First-principles data

Sn5SiC4 (R3m); rev-vdW-DF2; volume 17.3 Å³/atom
CuNi2AuIn2 (#65), uniaxial [001] strain of -3%; PET-OMAD-S (machine-learned potential) (remark: doubtful: it relaxed to a cell whose proportions differ from the given one's by over 8%); volume 16.5 Å³/atom
InBr2I (#194); DFT (PBEsol) (remark: doubtful: two programs disagree under PBEsol); volume 44.8 Å³/atom
OsNi6Cu (#123); hybrid DFT (HSE06); volume 11.0 Å³/atom
Ti2Re2S7Se (#156), P = 2 GPa; rev-vdW-DF2; volume 17.8 Å³/atom
TiMoCo3Pt3 (#115), biaxial ε_∥ = -1.5%, (001) plane; PET-OMat-S (machine-learned potential); volume 13.6 Å³/atom
Cd3ZnSTeSe2 (#38); PET-OMAD-S (machine-learned potential); volume 27.1 Å³/atom
Mg2ZnCdO4 (#12); DFT (r2SCAN); volume 10.4 Å³/atom
CaRh3Ga2 (P6/mmm); DFT (PBEsol); volume 16.9 Å³/atom
NbWMo (#12), P = 4 GPa; DFT (PBEsol); volume 15.9 Å³/atom
BaCdSb2 (#129); DFT (r2SCAN); volume 32.5 Å³/atom
LaAgGa (#194); PET-OMat-S (machine-learned potential); volume 24.2 Å³/atom
cupric molybdate (CuMoO4) (#125); PET-OMat-S (machine-learned potential); volume 10.9 Å³/atom [lab value: CuMoO4 (P-1): volume 11.13 Å³/atom (diffraction)]
InSc2AlO5 (#156); r2SCAN+rVV10; volume 13.0 Å³/atom
digadolinium carbide (Gd2C) (#166), uniaxial [0001] strain of -1%; DFT (PBEsol); volume 22.5 Å³/atom
ScAgHfS4 (#74); PET-MAD-S 1.6 (machine-learned potential); volume 21.8 Å³/atom
Hf3ZrS5Te3 (#156), biaxial ε_∥ = +2.4%, (0001) plane; rev-vdW-DF2; volume 25.8 Å³/atom
BaSiF6 (Fm-3m); PET-MAD-S 1.6 (machine-learned potential); volume 19.7 Å³/atom [lab value: BaSiF6 (R-3m): volume 13.08 Å³/atom (diffraction)]
CdZn4S2Se3 (R3m), -2.4% biaxial strain in the (0001) plane; PET-OMat-S (machine-learned potential); volume 22.6 Å³/atom
CoNiAl12 (#2); DFT (r2SCAN); volume 15.0 Å³/atom
Cu2CdGeSeS3 (#1), ordered, space group P1, 50% unlike pairs; DFT (PBEsol); volume 20.1 Å³/atom
HgO (P63mc); DFT (LDA) (remark: doubtful); volume 16.3 Å³/atom [lab value: HgO (Imm2): volume 16.13 Å³/atom (diffraction)]
In5N3As2 (#5); DFT (r2SCAN); volume 19.8 Å³/atom
W2Sn3S3Se7 (#156); rev-vdW-DF2; volume 23.0 Å³/atom
Ti8C2N3 (C2/m), at 3 GPa; GFN1-xTB (tight binding); volume 11.3 Å³/atom
La6As2SbBi3 (#12), biaxial ε_∥ = +2%, (010) plane; DFT (PBEsol); volume 33.4 Å³/atom
FeRu2Ga (#225), P = 6 GPa; LAK (remark: doubtful); volume 13.5 Å³/atom
Cd2LaRh (#63), uniaxial [010] strain of +2%; DFT (PBEsol); volume 22.0 Å³/atom
ZnCdHg4S2Se4 (#8); Stillinger-Weber (force field); volume 26.1 Å³/atom
SrCa3Zr2S4Te4 (Amm2); SevenNet-l3i5 (machine-learned potential); volume 28.7 Å³/atom
HgGeSe (Pmn21), +3.6% biaxial strain in the (001) plane; DFT (PBEsol); volume 26.4 Å³/atom
La2Ag3Au (#25); r2SCAN+rVV10; volume 24.0 Å³/atom